{"compound": "Na2Li2NpO5", "space_group": "Cm", "method": "HSE", "calculated bandgap [eV]": 3.96}
{"compound": "Ba2BiTaO6", "space_group": "R-3", "system": "Sn substituting for Ta, 1 in 4", "method": "SCAN+rVV10", "remark": "doubtful", "total spin magnetic moment of the cell [μ_B]": 1}
{"compound": "Ca2LaIr (100)", "space_group": "Pnma", "system": "11.3 Å thick", "method": "mBEEF", "near-Fermi-level density of states (DOS, window half-width ≈ 0.2 eV) [states/eV per atom]": 1.010}
{"compound": "Ir3Rh2 (110)", "space_group": "I4/mmm", "system": "7.6 Å thick", "method": "r2SCAN+SOC", "work function [eV]": 5.42}
{"compound": "Li2Ga2Se3S", "space_group": "C2", "method": "GGA-PBEsol", "direction-averaged hole mass mh (harmonic mean) [m₀]": 0.468, "arithmetic mean of the Voigt and Reuss shear moduli [GPa]": 17.43, "Hill-averaged Young's modulus [GPa]": 45.83, "maximum zone-centre phonon frequency ω_max of the modelled cell [cm^-1]": 377.7, "median of the optical transition energies [eV]": 5.466, "enthalpy of mixing ΔH_mix from the I-42d end members LiGaS2 and LiGaSe2 [meV atom⁻¹]": 1.989}
{"compound": "Ag3NbSe2Te2", "space_group": "Cmm2", "system": "Pb substitutional on Ag (site 2 of 2), sublattice concentration 1/12", "method": "GGA-PBEsol", "ΔE_sub [eV]": 1.10}
{"compound": "fcc iridium", "system": "substitutional Mo, sublattice concentration 1/27", "method": "r2SCAN+SOC", "near-Fermi-level density of states (DOS, window half-width ≈ 0.4 eV) [states/eV per atom]": 0.789}
{"compound": "AgAlS2", "space_group": "Pna21", "system": "(100) surface, 16.4 Å film", "experiment": "bulk AgAlS2 (I-42d): band gap = 3.13 eV (single crystal, room-temperature gap)", "method": "HSE", "calculated bandgap [eV]": 2.87}
{"compound": "RuWO5", "space_group": "Amm2", "method": "PET-MAD-S 1.6 (machine-learned potential)", "lowest zone-center optical phonon frequency (negative if imaginary) [cm^-1]": 75.14}
{"compound": "Ru3PtNi2 (100)", "space_group": "Pmma", "system": "5.6 Å thick", "method": "GGA-PBEsol", "calculated bandgap [eV]": 0.00}
{"compound": "ordered In0.75Ga0.25As", "space_group": "Pmm2", "system": "neutral Ga-site vacancy, periodic cell with 32 atoms", "method": "r²SCAN", "avg. 1NN radial relaxation around the defect (+ outward, − inward) [angstrom]": -0.167, "largest host-atom relaxation distance [angstrom]": 0.233}
{"compound": "TiMoSi (10-10)", "space_group": "P-62m", "system": "5.9 Å thick", "method": "r²SCAN", "surface energy [J/m²]": 2.53}
{"compound": "Ga6NSbP2As2", "space_group": "Pm", "method": "PET-OMAD-S (machine-learned potential)", "remark": "doubtful: the cell and its end members may not have kept one structure", "enthalpy of mixing ΔH_mix from the Pm end members Ga6NP3As2 and Ga6NSb3As2 [meV atom⁻¹]": 16.53}
{"compound": "NbW4S10", "space_group": "Cm", "system": "two-dimensional crystal, 1 ML", "method": "rev-vdW-DF2", "work function [eV]": 5.89}
{"compound": "Ba4Ag3Ga", "space_group": "Pmm2", "method": "r²SCAN", "near-Fermi-level density of states (DOS, window half-width ≈ 0.4 eV) [states/eV per atom]": 0.786}
{"compound": "HfZr12Zn3", "space_group": "P4/mmm", "system": "neutral C interstitial defect, vs. pure elements, 32 atoms/cell", "method": "HSE", "remark": "doubtful: it includes the strain energy of another functional's geometry", "formation energy [eV]": -1.73}
{"compound": "Ag6Zn6Sn", "space_group": "C2/m", "method": "WC", "near-Fermi-level density of states (DOS, window half-width ≈ 0.4 eV) [states/eV per atom]": 0.276}
{"compound": "Y6PAs5", "space_group": "C2/m", "system": "Sr substitutional on Y (site 1 of 2), sublattice concentration 1/18", "method": "r²SCAN", "lattice constant a [angstrom]": 7.139, "unit-cell edge length b [angstrom]": 12.36, "unit-cell parameter c [angstrom]": 7.131, "⟨d⟩ from the doped site to its 6 NNs [angstrom]": 3.010, "relative change in volume per atom [%]": 1.337}
{"compound": "Ag5Zn2Ga4", "space_group": "P-1", "system": "neutral Ag-site vacancy (site 3 of 3), periodic cell with 33 atoms", "method": "HSE", "near-Fermi-level density of states (DOS, window half-width ≈ 0.4 eV) [states/eV per atom]": 0.237}
{"compound": "NaLuPo2", "space_group": "R-3m", "method": "r²SCAN", "direction-averaged hole mass mh (harmonic mean) [m₀]": 0.231}
{"compound": "RbCrVCl6 (11-20)", "space_group": "P312", "system": "6.2 Å thick", "method": "r²SCAN", "VBM depth below vacuum [eV]": 5.56}
{"compound": "TbC3O6H3", "space_group": "R3m", "system": "N substitutional on O (3-fold site), 16.7% N doping", "method": "PBEsol+SOC", "near-Fermi-level density of states (DOS, window half-width ≈ 0.4 eV) [states/eV per atom]": 0.519, "total spin magnetic moment of the cell [μ_B]": 6.498, "max. atomic spin moment ms [μ_B]": 5.964, "maximum absolute local orbital moment [μ_B]": 1.116}
{"compound": "Ta5Pd2", "space_group": "I4/mmm", "system": "Hf substitutional on Ta (next to 5 Pd and 9 Ta), sublattice concentration 1/25", "method": "r2SCAN+SOC", "near-Fermi-level density of states (DOS, window half-width ≈ 0.4 eV) [states/eV per atom]": 0.837}
{"compound": "Ca5Al4", "space_group": "C2/m", "method": "DFT-LDA", "near-Fermi-level density of states (DOS, window half-width ≈ 0.4 eV) [states/eV per atom]": 0.757}
{"compound": "NbNiGe (010)", "space_group": "Pnma", "system": "5.6 Å thick", "method": "r2SCAN+rVV10", "work function [eV]": 4.72}
{"compound": "Ti5CuSb2", "space_group": "C2/c", "method": "GGA-PBEsol", "near-Fermi-level density of states (DOS, window half-width ≈ 0.4 eV) [states/eV per atom]": 1.171}
{"compound": "BiAlTe3 (110)", "space_group": "P21/m", "system": "11.1 Å thick", "method": "HLE17", "VBM depth below vacuum [eV]": 6.64}
{"compound": "Zr2ZnSi", "space_group": "Amm2", "method": "r2SCAN+D3(BJ)", "near-Fermi-level density of states (DOS, window half-width ≈ 0.2 eV) [states/eV per atom]": 0.554, "⟨vF⟩ [10⁵ m/s]": 4.181}
{"compound": "MnZnSnO4", "space_group": "Imma", "system": "Sb substitutional on Sn, sublattice concentration 1/4", "method": "PBEsol+DMFT", "largest lasting magnetic moment of any d shell in the paramagnetic regime [μ_B]": 4.800, "largest instantaneous d-shell magnetic moment [μ_B]": 4.820}
{"compound": "WGeAs", "space_group": "C2/m", "method": "GGA-PBEsol", "calculated electronic gap between occupied and empty levels [eV]": 0.000}
{"compound": "RuPd3Ge4", "space_group": "Pm", "method": "PET-MAD-S 1.6 (machine-learned potential)", "formation enthalpy [eV atom⁻¹]": -0.38}
{"compound": "Pb2AuI7", "space_group": "P-1", "system": "(100) surface, 4.3 Å film", "method": "r²SCAN", "mean nearest-neighbour (NN) spacing [angstrom]": 2.816, "extent of the slab's atomic coordinates along the surface normal [angstrom]": 3.917, "shortest interatomic distance [angstrom]": 2.648}